Compound; Space group; Case; Method; Remark; Result; lab value
Ag2V3S6Te; P-62m; -2.4% uniaxial strain along [1-100]; vdW-DF; -; electronic density of states near the Fermi level (within about 0.4 eV) 0.448 states/eV per atom; -
ordered Sn0.75Ge0.25O; Cm, No. 8; at 2 GPa; r2SCAN meta-GGA; -; calculated band gap 1.54 eV; -
AsBaNi2P; I4mm, No. 107; -; DFT (PBEsol); -; "mass density 6.421 g cm⁻³; nearest-neighbor distance averaged over all atoms 2.472 Å; a 3.961 Å; cell length c 11.89 Å; average nearest-neighbor distance at the 4-coordinate P site 2.224 Å"; -
FeIrMn2; Fm-3m, No. 225; -; SevenNet-0 (machine-learned potential); -; heat of formation -0.08 eV per atom; -
O2-LiCoO2; P63mc; -1.5% biaxial strain in the (0001) plane; MACE-MPA-0 (machine-learned potential); -; volume 8.4 Å^3/atom; unstrained LiCoO2 (R-3m): volume 8.04 Å³/atom (298 K, diffraction)
Ge3Si3N8; R3; +1.5% uniaxial strain along [0001], other dimensions held; PBE0@PBE; -; calculated minimum direct band gap 4.975 eV; -
AlO3Sc; Pm-3m, No. 221; -; DFT (PBEsol); -; electron effective mass 0.61 mₑ; -
FFeO3S; P21/c, No. 14; -; PBE+U; -; heat of formation -1.85 eV per atom; -
ClNNaTi; R3m, No. 160; -; PET-OMat-S (machine-learned potential); -; bulk modulus B 68 GPa; -
NbSe2; -; free-standing 2D crystal, +1.5% uniaxial strain in its plane, at right angles to a shortest lattice vector, other dimensions held; DFT (PBE); -; softest optical mode frequency at q = 0 (negative if unstable) 122.7 cm⁻¹; -
Al3As2Sb; P3m1; -; r2SCAN+D3(BJ); -; heat of formation -0.44 eV per atom; -
Ge7Si5; Cm, No. 8; at 2 GPa; PET-OMAD-S (machine-learned potential); -; volume 21.0 Å^3/atom; -
rutile SnO2; P42/mnm; -1.5% uniaxial strain along [001]; DFT (PBE); without LO-TO splitting; ω_max(Γ) 725 cm⁻¹; unstrained SnO2 (rutile (cassiterite), P42/mnm): highest zone-centre phonon 773 cm⁻¹ (Raman)
ordered HfSSe0.5Te0.5; Cm, No. 8; -; rev-vdW-DF2; -; volume 24.9 Å^3/atom; -
ordered Cd0.5Zn0.5Cl2; -; free-standing 2D crystal, +1.2% biaxial strain in its plane; DFT-LDA; without LO-TO splitting; ω_max(Γ) 259 cm⁻¹; -
Ti; P6/mmm, No. 191; at 2 GPa; MEAM (force field); -; volume 17.4 Å^3/atom; Ti (P63/mmc) at ambient pressure: volume 17.66 Å³/atom (diffraction)